DFT results

Formula & Space group & System & Method & Remark & Result & experiment \\
\hline
o-HfO$_2$ & No. 29 & - & r2SCAN+rVV10 & - & theoretical smallest direct gap 5.168 eV & HfO2 (phase not stated): smallest direct gap = 5.9 eV \\
Ta$_2$RuCo & No. 123 & - & DFT-PBEsol & not the ground state & V/N 14.7 Å^3/atom & - \\
HfSnSSe$_3$ & No. 156 & neutral S vacancy ($\mathrm{V_{S}}$), 24-site supercell & hybrid DFT (HSE06) & doubtful: the moment doesn't fit the electron count, so bands are partly filled on this k-mesh & theoretical gap between the highest occupied and lowest unoccupied levels 0.000 eV; total spin moment per cell 1.5 μ_B; highest spin magnetic moment among all atomic sites 0.185 μ_B & - \\
HfZrO4 & P-4m2 & neutral Zr vacancy, 24-atom cell & DFT-PBE & - & total spin moment per cell 4 μ_B; highest spin magnetic moment among all atomic sites 0.574 μ_B & - \\
BiSbSeTe$_2$ & No. 8 & (010) slab, 8.5 Å thick & TPSS & - & theoretical smallest direct gap 0.638 eV & - \\
FeB-type TiSi & Pnma & (100) surface, 9.7 Å film & PET-MAD-S 1.6 (machine-learned potential) & - & surface formation energy 2.66 J/m^2 & - \\
MnCoFeNi$_5$ & No. 123 & - & DFT-PBEsol & - & theoretical band-gap energy 0.00 eV & - \\
TaNb & No. 221 & - & vdW-DF-cx & - & polycrystalline transverse sound velocity 1.955 km/s; θ$_D$ from elastic constants 252.3 K & TaNb (alloy, Im-3m): Debye temperature = 239 K (calorimetric, T³ term of normal-state heat capacity) \\
V$_2$WGe$_6$ & No. 21 & (001) slab, 6.6 Å thick & DFT-PBE & - & nearest-neighbor distance averaged over all atoms 2.568 Å; vertical distance between the film's topmost and bottommost nuclei 4.780 Å; shortest interatomic distance 2.486 Å & - \\
GeSiCSn & No. 160 & (11$\bar{2}$0) slab, 7.5 Å thick & DFT-PBE & - & ionization energy 4.49 eV & - \\
Sc$_3$InN$_4$ & No. 12 & Sn on the In site ($\mathrm{Sn_{In}}$), substituted fraction x = 1/6 & DFT (r2SCAN) & - & substitution energy 0.76 eV & - \\
TiC$_2$O$_6$ & No. 21 & - & DFT-PBE & - & V/N 11.6 Å^3/atom & - \\
BaSrF$_2$Cl$_2$ & No. 74 & Se on the Cl site ($\mathrm{Se_{Cl}}$) (9-fold site), substituted fraction x = 1/8 & DFT-PBE & - & total spin moment per cell 1 μ_B; highest spin magnetic moment among all atomic sites 0.494 μ_B & - \\
Cd2SeS & P-4m2 & - & DFT-PBE & - & theoretical band-gap energy 0.78 eV & - \\
RbNaClI & No. 99 & (110) slab, 6.5 Å thick & DFT-PBEsol & doubtful: it includes the strain energy of another functional's geometry & surface formation energy 0.11 J/m^2 & - \\
PdNi$_3$Si$_4$ & No. 6 & - & DFT-PBEsol & - & lattice parameter a 5.246 Å; b-axis length 3.353 Å; c 5.693 Å & - \\